First-principles data

At the a study of an altermagnet's splitting in HSE06 (with r2SCAN+U's k-mesh correction) level, rhombohedral LaCuO3 (remark: from a coarse k-mesh) shows a mean AM spin splitting at the HSE06 level of 0.031 eV.
According to r2SCAN+rVV10, TaC2O6 (P1, triclinic) has a volume per atom of 13 Å³ per atom.
At the r2SCAN+U level, CsMnO2 (I4_1/amd, tetragonal) shows a density of 4.57 g/cm3, a decomposition energy ΔEd (compound minus competing phases) of 142 meV atom⁻¹ and a N(EF) of 0.29 per eV per atom.
At the r2SCAN meta-GGA level, G-phase Ti6Co16Si7 shows a maximum local magnetic moment of 1.14 Bohr magnetons, a saturation magnetisation μ_0M_s of 0.00 T, a modulus of the electron spin polarization P(EF) of 0.00 % and an energy of the lowest non-ferromagnetic order relative to the ferromagnetic state of -23 meV per magnetic atom.
According to r2SCAN meta-GGA, MgIn2SiN4 (P4_2/nnm, tetragonal) has a volume per atom of 13 Å³ per atom.
According to r2SCAN+rVV10, pyrite FeS2 (Pa-3) (no spin) has a volume per atom of 13 Å³ per atom. In the lab, FeS2 (Pa-3) shows a volume of 13.25 Å³/atom (295 K, diffraction).
At the HSE06+D3 level, Bi2NiHfO6 (Pc, monoclinic) shows a computed band gap Eg of 4.0 eV.
At the r2SCAN+rVV10 level, LiBr (P63/mmc) shows a relative energy of the rock-salt structure of -10 meV atom⁻¹.
At the r2SCAN meta-GGA level, Li2Zn3P2H2 (Pmm2, orthorhombic) shows a net magnetization of 0.0 μB per atom.
At the r2SCAN meta-GGA level, YAuF6 (C2, monoclinic) shows a formation energy per atom of -2.8 eV atom⁻¹.
According to r2SCAN+DMFT at 600 K, paramagnetic, VP2O6 (C2/c, monoclinic) (double counting: following, bands: r2scan, kelvin: 600) has a computed energy gap of the paramagnetic state from dynamical mean-field theory of 4.0 eV, a largest PM-state long-lived site magnetic moment along one axis calculated with DMFT of 3.00 Bohr magnetons and a largest DMFT instantaneous on-site magnetic moment (z component) of 3.01 Bohr magnetons.
At the HSE06 hybrid DFT level, ZrOTe (P4/nmm, tetragonal) shows a computed Eg^dir of 1.50 eV.